DFT results

[r2SCAN, of the electrons alone, at long wavelengths] Na4Al3Ge3O12Cl (space group P-43n): optical refractive index = 1.527, double refraction = 0.000
[r2SCAN, of the electrons alone, at long wavelengths] NaBiSe2 (space group C2/c): optical refractive index = 3.408, double refraction = 0.782
[r2SCAN, of the electrons alone, at long wavelengths] ferruccite (NaBF₄) (space group Cmcm): optical refractive index = 1.324, double refraction = 0.007 [measured: refractive index = 1.301 (at 589 nm, least principal value, optical mineralogy)]
[r2SCAN, of the electrons alone, at long wavelengths] Y₂SiO₄(CO₃) (space group P-1): optical refractive index = 1.819, double refraction = 0.087 [measured: refractive index = 1.824 (iimoriite, at 589 nm, triclinic mineral)]
[HSE06, of the electrons alone, at long wavelengths] KNaB₂O₄ (space group C2): optical refractive index = 1.500, double refraction = 0.100
[r2SCAN, of the electrons alone, at long wavelengths] Li2HfN2 (space group P-3m1): optical refractive index = 2.540, double refraction = 0.495
[r2SCAN, of the electrons alone, at long wavelengths] Na₄Mg₅Se₅Cl₄ (space group Pmn2₁): optical refractive index = 1.797, double refraction = 0.102
[r2SCAN, of the electrons alone, at long wavelengths] KWSe₂ (space group P-1): optical refractive index = 3.248, double refraction = 1.290
[r2SCAN, of the electrons alone, at long wavelengths] K₂Zr(PO₄)₂ (space group P-3): optical refractive index = 1.596, double refraction = 0.059
[r2SCAN, of the electrons alone, at long wavelengths] Na₃BN₂ (space group I4/mmm): optical refractive index = 1.740, double refraction = 0.115
[r2SCAN, of the electrons alone, at long wavelengths] scheelite-type BaWO₄: optical refractive index = 1.807, double refraction = 0.001 [measured: refractive index = 1.84 (tetragonal, at 1064 nm)]
[r2SCAN, of the electrons alone, at long wavelengths] CaZrF₆ (space group P4₂/m): optical refractive index = 1.558, double refraction = 0.016
[r2SCAN, of the electrons alone, at long wavelengths] KNa₃Al₄Si₄O₁₆ (space group I-4): optical refractive index = 1.513, double refraction = 0.004 [measured: KNa3Al4Si4O16 (nepheline, P63): refractive index = 1.536 (at 589 nm, along c); KNa3Al4Si4O16 (nepheline, P63): size of the birefringence = 0.004 (at 589 nm)]
[r2SCAN, of the electrons alone, at long wavelengths] Ge₃TeS₂ (space group Pnma): optical refractive index = 3.243, double refraction = 0.382
[r2SCAN, of the electrons alone, at long wavelengths] KDyTi2O6 (space group Pmc21): optical refractive index = 2.312, double refraction = 0.098
[r2SCAN, of the electrons alone, at long wavelengths] Mg(SCN)2 (space group P21/c): optical refractive index = 1.832, double refraction = 0.517